Computed values

layered perovskite F4K2Mg | HSE06@PBE | calculated Eg (direct): 9.045 eV
ordered Hg2Sn0.5Ge0.5Se4 in C2, +3.6% uniaxial strain parallel to [010] | HSE06@PBE | calculated Eg (direct): 0.984 eV
MnZrO3 in R-3, on the lattice of MnTiO3 | PBE+U | calculated Eg (direct): 2.703 eV
InO7Si2Y in C2, -2% uniaxial strain parallel to [001] | HSE06@PBE | calculated Eg (direct): 5.227 eV
AsCa2Cl3P2Si2 in Cm, in the unit cell of Ca2Si2AsP2Br3 | r2SCANh (remark: doubtful: the step to a band edge, which was taken from another method's bands, may not hold here) | calculated Eg (direct): 0.769 eV
ordered GaTe0.25Se0.25S0.5 in P3m1, +0.5% (0001) biaxial strain | HSE06@PBE | calculated Eg (direct): 0.946 eV
AlAs3Ga2 in Imm2 | DFT (LDA) | calculated Eg (direct): 0.507 eV
WMoTe4 in P-6m2 | HSE06@PBE | calculated Eg (direct): 1.426 eV
HfZrO4 in P4/nbm | GLLB-SC | calculated Eg (direct): 6.852 eV
I4Zr in P2/c, +2.4% uniaxial strain parallel to [100] | hybrid DFT (HSE06) | calculated Eg (direct): 2.603 eV
calcite-type CCoO3 | hybrid DFT (HSE06) | calculated Eg (direct): 4.842 eV | largest atomic spin magnetic moment: 2.748 μ_B
LiO3Ta in Pm-3m | HSE06@PBE | calculated Eg (direct): 4.902 eV [experiment: LiO3Ta (R3c): smallest direct gap 4.9 eV (298 K)]
ordered Sr0.5Ca0.5ZrO3 in I-42m, -2% uniaxial strain parallel to [001] | HSE06@PBE | calculated Eg (direct): 5.803 eV
PbSe2Zn in P3m1 | TASK | calculated Eg (direct): 2.124 eV
O6PbSr2Zr in Fm-3m, in the unit cell of Ba2ZrPbO6 | HSE06@PBE | calculated Eg (direct): 4.106 eV
PtSSe, sheet | RPBE | calculated Eg (direct): 1.561 eV
paraelectric LiNbO3, pressure: 5 GPa | HSE06@PBE | calculated Eg (direct): 4.676 eV [experiment: LiNbO3 (R3c) at ambient pressure: smallest direct gap 4.0 eV (single crystal, 298 K, direct transition)]
BrCaCl in P2/m, -1.2% (001) biaxial strain | rSCAN | calculated Eg (direct): 5.368 eV
Al4GaInP6 in P3m1 | PBE0@PBE | calculated Eg (direct): 3.010 eV
ordered Ga0.25Al0.75N in P-4m2, pressure: 15 GPa | HSE06@PBE | calculated Eg (direct): 4.682 eV [experiment: Ga0.25Al0.75N (alloy, wurtzite, P63mc): band gap 5.25 eV (film, 300 K, deep-UV photoluminescence)]
CO4Si in P2_1, +1.2% (001) biaxial strain | HSE06@PBE | calculated Eg (direct): 8.418 eV
O2TeY2 in I4/mmm | PBE0@PBE | calculated Eg (direct): 3.759 eV
C3GeSi4 in P6_3mc | hybrid DFT (HSE06) | calculated Eg (direct): 0.640 eV
ZnO in F-43m | hybrid DFT (HSE06) | calculated Eg (direct): 2.301 eV [experiment: band gap 3.27 eV (zinc blende)]